Comparing methods with experiment: lattice constant a

MoAl12 (Im-3)
- calculated, PBE: 7.583 Å
- calculated, r2SCAN: 7.535 Å
- calculated, PBEsol: 7.536 Å
- measured: 7.575 Å (body-centred cubic)

α-Ca2SiO4 (P-3m1)
- calculated, r2SCAN: 5.571 Å
- calculated, PBEsol: 5.557 Å
- measured: 5.526 Å (α, 1773 K, X-ray powder diffraction)
- measured: 5.527 Å (α, 1773 K, X-ray powder diffraction)

Zr3Cu4Si2 (P-62m)
- calculated, PBE: 6.387 Å
- calculated, r2SCAN: 6.331 Å
- calculated, PBEsol: 6.3 Å
- measured: 6.372 Å (diffraction)

CoGa2S4 (I-4)
- calculated, r2SCAN: 5.274 Å
- measured: 5.254 Å (α)

NaCeSe2 (R-3m)
- calculated, PBEsol: 4.234 Å
- measured: 4.303 Å (NaFeO2 type)

TlSbF6 (R-3)
- calculated, HSE06: 7.821 Å
- calculated, PBEsol: 7.66 Å
- measured: 7.67 Å (powder X-ray diffraction)

D019 Ti3In (P63/mmc)
- calculated, PBEsol: 5.829 Å
- calculated, r2SCAN: 5.901 Å
- measured: 5.89 Å (D0_19 (Ni3Sn type), 298 K, X-ray diffraction)
- measured: 5.85 Å (Ni3Sn type)
- measured: 5.92 Å (D0_19 (Ni3Sn type), 298 K, X-ray diffraction)

Zn4B6O13 (I-43m)
- calculated, r2SCAN: 7.463 Å
- calculated, HSE06: 7.467 Å
- measured: 7.47 Å
- measured: 7.476 Å (300 K, diffraction)
- measured: 7.478 Å (diffraction)
- measured: 7.466 Å (sodalite type)

EuCo2P2 (I4/mmm)
- calculated, PBEsol: 3.805 Å
- measured: 3.76 Å (ThCr2Si2-type tetragonal, 300 K, powder XRD)
- measured: 3.765 Å (tetragonal ThCr2Si2-type, 300 K, diffraction)

Cs2TlBiF6 (Fm-3m)
- calculated, PBE: 9.952 Å
- calculated, LDA: 9.521 Å
- measured: 9.727 Å (diffraction)

K3AuSe2 (R-3c)
- calculated, HSE06: 8.986 Å
- calculated, r2SCAN: 8.922 Å
- measured: 8.903 Å (diffraction)

NaBaP (P-62m)
- calculated, PBEsol: 7.853 Å
- measured: 7.94 Å (diffraction)